First-principles data

| formula | symmetry | case | measured | theory | average volume per atom [Å^3/atom] |
|---|---|---|---|---|---|
| 2H-CuInO2 | P63/mmc | - | CuInO2 (R-3m): volume = 13.60 Å³/atom (diffraction) | LDA | 13.1 |
| NaNbN$_2$ | R-3m | - | - | PET-OMat-S (machine-learned potential) | 12.3 |
| CoAu$_3$AgCd$_3$ | P4mm | -1.6% strain applied along the [001] axis | - | PBE | 18.1 |
| η2-AlCu | C2/m | - | volume = 14.03 Å³/atom (diffraction) | MACE-MPA-0 (machine-learned potential) | 14.0 |
| RhPt | P4/mmm | -0.8% (110) biaxial strain | - | PBEsol | 14.1 |
| Li$_8$VO$_6$ | R-3 | - | - | PET-OMat-S (machine-learned potential) | 8.4 |
| SnMgO2 | P4mm | - | - | LDA | 16.9 |
| LiH | Fm-3m | - | volume = 8.16 Å³/atom (diffraction) | PBEsol | 7.9 |
| Zn4Sn2SiGeN8 | P1 | - | - | PBE | 12.5 |
| Zr3Hf3N8 | Imm2 | - | - | PET-MAD-S 1.6 (machine-learned potential) | 13.3 |
| 4H-Ge | P63/mmc | - | Ge (Fd-3m): volume = 22.63 Å³/atom (298 K, diffraction) | Tersoff (force field) | 22.6 |
| zinc-blende ZnS | - | +1.6% (001) biaxial strain | unstrained ZnS (F-43m): volume = 20.51 Å³/atom (diffraction) | PET-OMAD-S (machine-learned potential) | 19.5 |